DFT results

HSE06@PBE run on NaAgClBr in R3m, (112̄0) slab, slab thickness = 6.1 Å finished: computed smallest direct gap = 3.931 eV
PBE run on ordered AlP₀.₆As₀.₄ in R3m, (112̄0) slab, slab thickness = 7.9 Å finished: computed smallest direct gap = 1.457 eV
HSE06@PBE run on 2H-molybdenum ditelluride, two-dimensional crystal, number of layers: 3 finished: computed smallest direct gap = 1.548 eV; vs lab value: MoTe2 (P63/mmc): smallest direct gap = 1.06 eV (roughly, as the A exciton's energy, at an unstated temperature, by spectroscopic ellipsometry, on exfoliated multilayer flakes)
SCAN run on ordered Ge₀.₂₅Si₀.₇₅ in Pmc2₁, (010) slab, H-terminated 20.1 Å slab finished: computed smallest direct gap = 0.793 eV